Calculated properties

At the WC level, Co4Fe2InGe (P4/nmm) shows a maximum local spin moment of 2.840 Bohr magnetons. At the DFT (PBE) level, MgMnO2 (R-3m) (remark: not the ground state) shows a formation energy per atom of -2.0 eV per atom. According to r2SCAN meta-GGA, fluorite-type platinum dialuminide has a B_0 of 143 GPa. According to MEAM (force field), rock-salt NbC (Fm-3m) (at 1.5 GPa) has a volume per atom of 12 Å3/atom. Experimentally, NbC (Fm-3m) at ambient pressure has a volume of 11.16 Å³/atom (diffraction). At the DFT-LDA level, B1 indium nitride (remark: without LO-TO splitting) shows a highest phonon wavenumber at q = 0 (without LO–TO splitting) of 278 cm^-1. In the lab, InN (F-43m) shows a highest zone-centre phonon of 457 cm⁻¹ (film, Raman scattering). According to SevenNet-l3i5 (machine-learned potential), Ag3Bi (Pm-3m) has a volume per atom of 21 Å3/atom. According to CHGNet 0.3.0 (machine-learned potential), zinc-blende mercury telluride (fixed CdTe cell) has a B_0 of 28 GPa. Measurements on unstrained HgTe (zincblende, F-43m) find a bulk modulus of 43 GPa. At the Stillinger-Weber (force field) level, HgZnS2 (R3m) (remark: without LO-TO splitting) shows a highest phonon wavenumber at q = 0 (without LO–TO splitting) of 450 cm^-1. According to DFT (PBE), TlMnF3 (Pm-3m) (on the lattice of KMnF3) has a G_VRH of 26.04 GPa, a polycrystalline Young's modulus (Hill) of 70.18 GPa, a second-order elastic constant C11 of 118.3 GPa, a second-order elastic constant C12 of 55.87 GPa, a second-order elastic constant C44 of 23.06 GPa and a maximum local spin moment of 4.194 Bohr magnetons. As measured, unstrained TlMnF3 (Pm-3m) has an ordered moment of 4.9 μB (for Mn, neutron powder diffraction). At the DFT-LDA level, Al2InN3 (P-3m1) (+2% isotropic strain within the (0001) plane) shows an electron band mass of 0.33 mₑ. According to DFT (PBE), bismuth monotelluride (BiTe) (R-3m) (-0.5% isotropic strain within the (0001) plane) has a calculated band gap of 0.0 eV. At the DFT (PBE) level, alpha-quartz SiO2 (P3221) (+1.2% biaxial strain in the (10-10) plane) (remark: doubtful) shows a (10-10) out-of-plane strain of -0.199 %. According to MACE-MPA-0 (machine-learned potential), WTiO4 (Cmmm) (remark: doubtful: it relaxed to a cell whose proportions differ from the given one's by over 8%; without LO-TO splitting) has a highest phonon wavenumber at q = 0 (without LO–TO splitting) of 667 cm^-1. At the rev-vdW-DF2+U level, Cu2InAlO4 (P-3m1) shows an electron band mass of 0.47 mₑ. According to DFT (PBE), Mo2Ag2Cu (I4mm) has a B_0 of 164 GPa. At the DFT-LDA level, anti-CdI2-type tantalum hemicarbide (remark: doubtful: the k-mesh, or the interpolation on it, may be too coarse) shows a density of states within about 0.2 eV of the Fermi energy of 0.233 states/eV per atom and a ⟨v_F⟩ of 3.963 10⁵ m/s. At the DFT (PBEsol) level, zinc-blende AlAs (F-43m) shows a G_VRH of 39.51 GPa, a polycrystalline Young's modulus (Hill) of 100.2 GPa, a total energy per atom referenced to the wurtzite (B4) structure of -4.81 meV per atom, a Poisson's ratio from the Hill-averaged bulk and shear moduli of 0.269 and an empirical Vickers hardness estimate of 5.965 GPa. Experimentally, it has a shear modulus of 44 GPa, a Young's modulus of 116 GPa, a Poisson's ratio of 0.26 (zincblende) and a microindentation hardness of 5 GPa (sphalerite, 50 g load). According to DFT-LDA, Pt2AgZn (Pmmm) has a calculated band gap of 0.0 eV. At the SevenNet-0 (machine-learned potential) level, SnSb7 (R3m) (under uniaxial strain of +0.5% in the [11-20] direction) shows a strain energy of 0.097 meV per atom and a longitudinal stress in uniaxial tension (+) or compression (−) of 0.195 GPa. According to DFT (PBEsol), a nanosheet of TiMoTe4 has a unit-cell parameter a of 3.278 Å, a cell length b of 6.436 Å, an average nearest-neighbor distance of 2.730 Å, a thickness between the outermost atoms of 4.184 Å, a shortest Ti–X distance (X in the first shell) of 2.720 Å and a longest Ti–neighbour distance in the first coordination sphere of 3.278 Å. At the PW91 level, Cd3SSe2 (Cc) (remark: doubtful: it includes the strain energy of another functional's geometry) shows a relative energy E_rel (reference: Imm2 ordering) of -0.318 meV per atom. According to PET-OMat-S (machine-learned potential), Au3PS3 (R3c) (remark: without LO-TO splitting) has a highest phonon wavenumber at q = 0 (without LO–TO splitting) of 417 cm^-1. According to r2SCAN meta-GGA, B2 AgCd (remark: doubtful) has a ⟨v_F⟩ of 15.10 10⁵ m/s. At the PBEsol+D3 level, NaLuS2 (R-3m) (+2.4% shear strain between [1-100] and [11-20]) shows a calculated min. direct gap of 2.882 eV. According to PBE+D3(BJ), W2Mo2S3Se5 (Pm) (+1.2% isotropic strain within the (001) plane) (remark: doubtful) has an electron band mass of 0.64 mₑ. At the DFT (PBEsol) level, MnP-type nickel monosilicide (Pnma) (-1.2% isotropic strain within the (001) plane) shows a longest Ni–neighbour distance in the first coordination sphere of 2.681 Å and a (001) out-of-plane strain of 1.305 %. At the r2SCAN meta-GGA level, CdZn3Se2Te2 (Pm) (at 1.5 GPa) shows a longest Zn–neighbour distance in the first coordination sphere of 2.633 Å and a relative change in volume ΔV/V_0 of -2.628 %. According to r2SCAN meta-GGA, BAlSb2 (P3m1) has a density of states within about 0.2 eV of the Fermi energy of 0.041 states/eV per atom. According to DFT-LDA, GeSi11 (P-4m2) (+1.2% isotropic strain within the (001) plane) has a volume per atom of 20 Å3/atom. At the PBEsol+D3(BJ) level, fcc aluminum shows a volume per atom of 16 Å3/atom. In experiments on it, the volume is 16.41 Å³/atom (diffraction). According to DFT (PBEsol), VNbO4 (P21/c) (no spin) (remark: doubtful: it includes the strain energy of another functional's geometry) has a ΔE with respect to the FM-initialized state of 226.4 meV per V atom. At the DFT (PBE) level, Cd4Zn4STe7 (Cm) (+1% biaxial strain in the (100) plane) shows a strain energy of 1.148 meV per atom and a direction-averaged in-plane stress σ_ip (positive for tension) of 0.580 GPa.